Computed values

Q: What does r²SCAN give for Li₈NiTa₇O₂₄ in P1 (remark: the magnetic order is undecided)?
A: The maximum atomic magnetic moment μ_max is 0.47 μ_B, the saturation magnetisation μ_0M_s is 0.03 T and the ferromagnetic stabilization energy relative to the lowest competing magnetic order is 0.0 meV per magnetic atom.

Q: What does r²SCAN give for Co₉Ge₄B₂ in I4̄2m?
A: The maximum atomic magnetic moment μ_max is 0.94 μ_B, the saturation magnetisation μ_0M_s is 0.50 T, the abs(P(EF)) is 14 % and the ferromagnetic stabilization energy relative to the lowest competing magnetic order is 20 meV per magnetic atom.

Q: What does r²SCAN give for Mg₈CrPd₄₀Sb₇ in I4/mmm?
A: The maximum atomic magnetic moment μ_max is 3.16 μ_B, the saturation magnetisation μ_0M_s is 0.00 T, the abs(P(EF)) is 0.00 % and the ferromagnetic stabilization energy relative to the lowest competing magnetic order is -8 meV per magnetic atom.

Task: estimate the r2SCAN+U+rVV10 result for Li₄Ni₃Ti₅O₁₆ in P1 (remark: the magnetic order is undecided).
Answer: maximum atomic magnetic moment μ_max 1.66 μ_B, saturation magnetisation μ_0M_s 0.08 T and ferromagnetic stabilization energy relative to the lowest competing magnetic order -1 meV per magnetic atom

Q: What does r2SCAN+rVV10 give for CsNiAs in P4/nmm (remark: the magnetic order is undecided)?
A: The maximum atomic magnetic moment μ_max is 0.02 μ_B, the saturation magnetisation μ_0M_s is 0.03 T and the abs(P(EF)) is 2 %.

Q: What does r2SCANh give for Ag8RhV7F48 in R-3 (remark: the magnetic order is undecided)?
A: The maximum atomic magnetic moment μ_max is 0.82 μ_B and the saturation magnetisation μ_0M_s is 0.03 T.

Task: estimate the r²SCAN result for Fe₃Pd₁₃ in P4/mmm.
Answer: maximum atomic magnetic moment μ_max 3.57 μ_B, saturation magnetisation μ_0M_s 0.73 T, abs(P(EF)) 52 % and ferromagnetic stabilization energy relative to the lowest competing magnetic order 9 meV per magnetic atom

Task: estimate the r²SCAN result for FeGa₂Al₆ in P6̄2m.
Answer: maximum atomic magnetic moment μ_max 0.93 μ_B, saturation magnetisation μ_0M_s 0.00 T, abs(P(EF)) 0.00 % and ferromagnetic stabilization energy relative to the lowest competing magnetic order -18 meV per magnetic atom

Q: What does r²SCAN give for La₈MnIr₂₄Ga₁₅ in Cmm2 (remark: the magnetic order is undecided)?
A: The maximum atomic magnetic moment μ_max is 3.47 μ_B, the saturation magnetisation μ_0M_s is 0.05 T, the abs(P(EF)) is 0.00 % and the ferromagnetic stabilization energy relative to the lowest competing magnetic order is -1 meV per magnetic atom.

Task: estimate the r²SCAN result for La5Sn2Te2 in Cmce.
Answer: maximum atomic magnetic moment μ_max 0.28 μ_B, saturation magnetisation μ_0M_s 0.00 T, abs(P(EF)) 0.00 % and ferromagnetic stabilization energy relative to the lowest competing magnetic order -14 meV per magnetic atom

Task: estimate the r2SCAN+rVV10 result for Gd₃MgO in Pm3̄m.
Answer: maximum atomic magnetic moment μ_max 7.07 μ_B, saturation magnetisation μ_0M_s 0.00 T, abs(P(EF)) 0.00 % and ferromagnetic stabilization energy relative to the lowest competing magnetic order -16 meV per magnetic atom

Q: What does r²SCAN give for GdNbO4 in C2/c?
A: The maximum atomic magnetic moment μ_max is 6.88 μ_B, the saturation magnetisation μ_0M_s is 0.00 T and the ferromagnetic stabilization energy relative to the lowest competing magnetic order is -1 meV per magnetic atom.

Task: estimate the r²SCAN result for AgMn₃₁N₃₂ in I4/mmm.
Answer: maximum atomic magnetic moment μ_max 3.45 μ_B, saturation magnetisation μ_0M_s 0.10 T, abs(P(EF)) 2 % and ferromagnetic stabilization energy relative to the lowest competing magnetic order -116 meV per magnetic atom

Q: What does r²SCAN give for Ti₂TaSn in Fm3̄m?
A: The maximum atomic magnetic moment μ_max is 0.65 μ_B, the saturation magnetisation μ_0M_s is 0.00 T, the abs(P(EF)) is 0.00 % and the ferromagnetic stabilization energy relative to the lowest competing magnetic order is -8 meV per magnetic atom.

Q: What does r2SCAN+rVV10 give for Ca₈Mn₁₅NiSb₁₆ in Cm (remark: the magnetic order is undecided)?
A: The maximum atomic magnetic moment μ_max is 4.20 μ_B, the saturation magnetisation μ_0M_s is 0.07 T, the abs(P(EF)) is 23 % and the ferromagnetic stabilization energy relative to the lowest competing magnetic order is -196 meV per magnetic atom.

Task: estimate the r²SCAN result for Heusler-type trimanganese silicide.
Answer: maximum atomic magnetic moment μ_max 3.08 μ_B, saturation magnetisation μ_0M_s 0.26 T, abs(P(EF)) 100 % and ferromagnetic stabilization energy relative to the lowest competing magnetic order -124 meV per magnetic atom
In the lab, it shows an ordered moment of 1.7 μB (DO3, for Mn, B site, neutron diffraction).

Q: What does r2SCAN+rVV10 give for Bi₂₅O₃₈ in P1 (remark: the magnetic order is undecided)?
A: The maximum atomic magnetic moment μ_max is 0.25 μ_B, the saturation magnetisation μ_0M_s is 0.01 T and the ferromagnetic stabilization energy relative to the lowest competing magnetic order is 0.0 meV per magnetic atom.

Task: estimate the r²SCAN result for La₃Sn in Pm3̄m (remark: the magnetic order is undecided).
Answer: maximum atomic magnetic moment μ_max 0.18 μ_B, saturation magnetisation μ_0M_s 0.07 T, abs(P(EF)) 8 % and ferromagnetic stabilization energy relative to the lowest competing magnetic order 2 meV per magnetic atom

Q: What does B3LYP give for Cd₁₁Pt(CN₂)₁₂ in C2/m (remark: the magnetic order is undecided)?
A: The maximum atomic magnetic moment μ_max is 1.19 μ_B and the saturation magnetisation μ_0M_s is 0.04 T.

Task: estimate the r²SCAN result for V2Si in Pnma.
Answer: maximum atomic magnetic moment μ_max 0.73 μ_B, saturation magnetisation μ_0M_s 0.00 T, abs(P(EF)) 0.00 % and ferromagnetic stabilization energy relative to the lowest competing magnetic order -5 meV per magnetic atom

Q: What does r²SCAN give for Sc₃RhSi₃ in Pnma (remark: the magnetic order is undecided)?
A: The maximum atomic magnetic moment μ_max is 0.06 μ_B, the saturation magnetisation μ_0M_s is 0.02 T and the abs(P(EF)) is 18 %.

Q: What does r²SCAN give for HfMoBe₄ in F4̄3m?
A: The maximum atomic magnetic moment μ_max is 0.71 μ_B, the saturation magnetisation μ_0M_s is 0.23 T, the abs(P(EF)) is 52 % and the ferromagnetic stabilization energy relative to the lowest competing magnetic order is 23 meV per magnetic atom.

Q: What does r²SCAN give for Fe4CoAl2 in R-3m?
A: The maximum atomic magnetic moment μ_max is 2.69 μ_B, the saturation magnetisation μ_0M_s is 1.50 T, the abs(P(EF)) is 31 % and the ferromagnetic stabilization energy relative to the lowest competing magnetic order is 37 meV per magnetic atom.

Q: What does r2SCAN+rVV10 give for YMoO₃ in Pnma?
A: The maximum atomic magnetic moment μ_max is 1.48 μ_B, the saturation magnetisation μ_0M_s is 0.00 T and the ferromagnetic stabilization energy relative to the lowest competing magnetic order is -167 meV per magnetic atom.

Q: What does r²SCAN give for Nb₃V₅ in Cmmm (remark: the magnetic order is undecided)?
A: The maximum atomic magnetic moment μ_max is 0.67 μ_B, the saturation magnetisation μ_0M_s is 0.00 T and the abs(P(EF)) is 0.00 %.

Task: estimate the r2SCAN+rVV10 result for inverse spinel diiron nickel tetraoxide in Imma.
Answer: maximum atomic magnetic moment μ_max 3.81 μ_B, saturation magnetisation μ_0M_s 0.33 T and ferromagnetic stabilization energy relative to the lowest competing magnetic order -307 meV per magnetic atom
When NiFe2O4 (inverse spinel, Fd-3m) is measured, the ordered moment is 4.73 μB (for Fe, octahedral B site, neutron diffraction). When NiFe2O4 (spinel, Fd-3m) is measured, the saturation magnetisation is 0.34 T (saturation).

Task: estimate the r²SCAN result for Pt2MnAl in I4/mmm (remark: the magnetic order is undecided).
Answer: maximum atomic magnetic moment μ_max 4.02 μ_B, saturation magnetisation μ_0M_s 0.00 T, abs(P(EF)) 0.00 % and ferromagnetic stabilization energy relative to the lowest competing magnetic order -2 meV per magnetic atom

Task: estimate the r²SCAN result for CuCr2O4 in I41/amd.
Answer: maximum atomic magnetic moment μ_max 2.30 μ_B, saturation magnetisation μ_0M_s 0.00 T and ferromagnetic stabilization energy relative to the lowest competing magnetic order -2 meV per magnetic atom
When CuCr2O4 (I41/amd) is measured, the ordered moment is 2.61 μB (for Cr, the total of its ferrimagnetic and antiferromagnetic components, at 2 K, by neutron diffraction, on a powder) and the saturation moment per atom is 0.071 μB (tetragonal spinel (c/a < 1), approximate).

Q: What does r²SCAN give for MgZr in P4/mmm?
A: The maximum atomic magnetic moment μ_max is 0.49 μ_B, the saturation magnetisation μ_0M_s is 0.00 T, the abs(P(EF)) is 0.00 % and the ferromagnetic stabilization energy relative to the lowest competing magnetic order is -9 meV per magnetic atom.

Task: estimate the r²SCAN result for Th₂Fe₂Ge₂N in C2/m.
Answer: maximum atomic magnetic moment μ_max 2.60 μ_B, saturation magnetisation μ_0M_s 0.49 T, abs(P(EF)) 51 % and ferromagnetic stabilization energy relative to the lowest competing magnetic order 6 meV per magnetic atom

Task: estimate the GGA-PBEsol result for Co₅Al₃ in Cmmm.
Answer: maximum atomic magnetic moment μ_max 1.63 μ_B, saturation magnetisation μ_0M_s 0.51 T, abs(P(EF)) 47 % and ferromagnetic stabilization energy relative to the lowest competing magnetic order 12 meV per magnetic atom

Q: What does r2SCAN+U give for MnTi₇F₂₄ in P1̄ (remark: the magnetic order is undecided)?
A: The maximum atomic magnetic moment μ_max is 4.23 μ_B, the saturation magnetisation μ_0M_s is 0.28 T and the ferromagnetic stabilization energy relative to the lowest competing magnetic order is 4 meV per magnetic atom.